Simulation summary

Task: estimate the GGA-PBE result for PbCaHf2O6 [P4/mmm].
Answer: electron effective mass 0.62 m0

Task: estimate the GGA-PBE result for rhombohedral Pb1 S1 Sn1 Te1 [R3m, rhombohedral] (remark: doubtful: the gap is so narrow that the bands may be inverted).
Answer: electron effective mass 0.13 m0

Task: estimate the GGA-PBEsol result for NbRu2Al [Fm-3m] (at 1.5 GPa).
Answer: volume per atom 14.3 Å3/atom
Measurements on NbRu2Al (Fm-3m) at ambient pressure find a volume of 14.43 Å³/atom (diffraction).

Q: What does DFT-LDA give for MgZn2-type ScFe2 (-3% biaxial strain in the (10-10) plane)?
A: The D(E) averaged from about 0.4 eV below to about 0.4 eV above EF is 0.925 states/eV per atom, the degree of spin polarisation around EF is 2.61 % and the maximum local spin moment is 1.539 μB.

Q: What does GGA-PBEsol give for trigonal titanium dioxide [P3_221, trigonal] (+2.4% biaxial strain in the (11-20) plane, other dimensions held) (remark: doubtful)?
A: The directionally averaged hole effective mass (harmonic mean) is 1.705 m0.
In experiments on unstrained TiO2 (anatase, I41/amd), the hole mass is 0.8 m_e.

Task: estimate the BLYP result for hexagonal Bi1 Cu3 In1 Pd1 [P-6m2, hexagonal] (at 8 GPa) (remark: doubtful).
Answer: D(E) averaged from about 0.2 eV below to about 0.2 eV above EF 0.305 states/eV per atom

Q: What does GGA-PBEsol give for BaAlSiH [P3m1] (+2% biaxial strain in the (10-10) plane)?
A: The cell parameter along the c axis is 5.187 angstrom, the density is 3.818 g/cm³, the mean NN distance is 2.148 angstrom, the shortest H nearest-neighbour distance is 1.756 angstrom, the first-shell H bond distance (max.) is 1.756 angstrom and the strain perpendicular to the (10-10) plane is -1.024 %.

Task: estimate the GGA-PBEsol result for rhombohedral Ni2 S1 Sc2 Sn1 [R3m, rhombohedral] (remark: doubtful).
Answer: D(E) averaged from about 0.2 eV below to about 0.2 eV above EF 0.136 states/eV per atom

Task: estimate the PET-OMat-S (machine-learned potential) result for monoclinic As1 Bi1 Se4 [Cm, monoclinic].
Answer: volume per atom 27.5 Å3/atom

Q: What does GGA-PBE give for galena (lead sulfide) [Fm-3m, cubic] (at 3 GPa)?
A: The volume per atom is 25.7 Å3/atom.
In experiments on PbS (Fm-3m) at ambient pressure, the volume is 25.98 Å³/atom (200 K, diffraction).

Task: estimate the GGA-PBE result for VNbO4 [Pmma].
Answer: lowest optical phonon frequency at Γ (imaginary shown as negative) 21.31 1/cm

Task: estimate the PBE+D3(BJ) result for rhombohedral sodium bifluoride [R-3m, rhombohedral] (-2.4% uniaxial strain along [0001]).
Answer: volume per atom 12.3 Å3/atom
In the lab, unstrained NaHF2 (R-3m) shows a volume of 11.98 Å³/atom (diffraction).

Task: estimate the rev-vdW-DF2 result for rhombohedral Cd1 Pb1 Sn1 Te4 [R3m, rhombohedral] (-1.5% uniaxial strain along [0001]).
Answer: D(E) averaged from about 0.2 eV below to about 0.2 eV above EF 0.583 states/eV per atom

Task: estimate the GGA-PBE result for orthorhombic Ag1 O1 S1 Y1 [Pmm2, orthorhombic].
Answer: volume per atom 19.0 Å3/atom

Task: estimate the r²SCAN result for monoclinic C8 Si7 Sn1 [Cm, monoclinic].
Answer: directionally averaged hole effective mass (harmonic mean) 0.682 m0

Q: What does r²SCAN give for rhombohedral Hf3 N5 Ti2 [R-3m, rhombohedral]?
A: The D(E) averaged from about 0.2 eV below to about 0.2 eV above EF is 0.322 states/eV per atom.